formula  space group  functional  remark  result  experimental value
Na4Ag2PSb  Amm2  MS1  doubtful  hole effective mass m$_h$* harmonically averaged over directions 0.347 m0  -
hexagonal cadmium monosulfide  -  PBEsol on HSE06 bands + SOC  -  hole mobility within the (001) plane at 300 K 25.91 cm2/V·s; 300 K hole mobility along the crystallographic c axis 19.57 cm2/V·s; hole mobility parallel to the applied stress at 300 K 25.91 cm2/V·s; μ$_p$ (⊥ stress, avg., 300 K) 22.74 cm2/V·s  hole mobility = 15 cm²/(V s) (in the basal plane, 295 K, drift mobility, time of flight), hole mobility = 0.005 m²/(V s) (300 K, pure), hole mobility = 50 cm²/(V s) (wurtzite, 300 K)
tetragonal CaSc$_2$Ru  P4/mmm  LAK  -  formation energy from the elements -0.33 eV per atom  -
Ti2W  P-3m1  rev-vdW-DF2  -  cell volume per atom 16.2 Å3/atom  -